Computed values

RPA@r2SCAN predicts that MgSnP2O8 (space group C2/m) has a formation energy per atom of -2.42 eV per atom. r2SCAN predicts that Sn4CSi3 (space group Amm2) (+1% biaxial strain in the (001) plane, other dimensions held) has a DOS within ~0.2 eV of EF of 0.087 states/eV per atom, an E_strain of 2.229 meV atom⁻¹ and a ⟨σ∥⟩ (tension positive) of 1.529 GPa. PET-OMAD-S (machine-learned potential) predicts that K8AgAuBr6 (space group Immm) (remark: without LO-TO splitting) has a maximum zone-center phonon frequency (no LO-TO splitting) of 138 1/cm. rVV10 predicts that 2H-TaTe2 (space group P63/mmc) has a formation energy per atom of -0.23 eV per atom. HSE06 gives Be2Ag4SiGeTe8 (space group Amm2) (remark: doubtful) a calculated minimum direct band gap of 0.229 eV. HSE06 predicts that In5P2AsSb2 (space group I-4m2) has a calculated minimum direct band gap of 0.367 eV. r2SCAN gives CrAu4Mg3 (space group I4/mmm) (remark: not the ground state) a DOS within ~0.2 eV of EF of 0.356 states/eV per atom, a near-EF spin polarization of 13.68 % and a maximum site-projected spin moment of 3.908 μ_B. PET-MAD-S 1.6 (machine-learned potential) predicts that Nb3MoC4 (space group R-3m) (remark: without LO-TO splitting) has a maximum zone-center phonon frequency (no LO-TO splitting) of 572 1/cm. r2SCAN gives YCuPb (space group P63/mmc) an atomic volume of 22.6 Å^3/atom. PBEsol gives Pt3Ni4Cu (space group I4/mmm) (pressurized to 15 GPa) a calculated band gap Eg of 0.00 eV. optB88-vdW predicts that HfSnPt3Se10 (space group P3m1) (remark: doubtful: it includes the strain energy of another functional's geometry) has a formation energy per atom of -0.56 eV per atom. vdW-DF-cx predicts that Ti3Nb2Ru3 (space group Cmmm) (+1.5% shear strain between [010] and [100]) has a DOS within ~0.2 eV of EF of 0.727 states/eV per atom. GLLB-SC predicts that lithium orthotantalate (space group Pmn21) (pressurized to 5 GPa) (remark: doubtful) has a directional harmonic mean hole mass ⟨1/mh*⟩⁻¹ of 2.607 m₀. r2SCANh gives Hf2SnS5Se (space group P3m1) (-1.5% biaxial strain parallel to (0001)) a calculated minimum direct band gap of 2.237 eV. PBEsol gives CaMg2Ir (space group Cmcm) an atomic volume of 21.6 Å^3/atom. r2SCAN gives SiC (space group P-3m1) (remark: without LO-TO splitting) a maximum zone-center phonon frequency (no LO-TO splitting) of 928 1/cm. Measurements on SiC (3-layer polytype, F-43m) find a highest zone-centre phonon of 795 cm⁻¹ (Raman).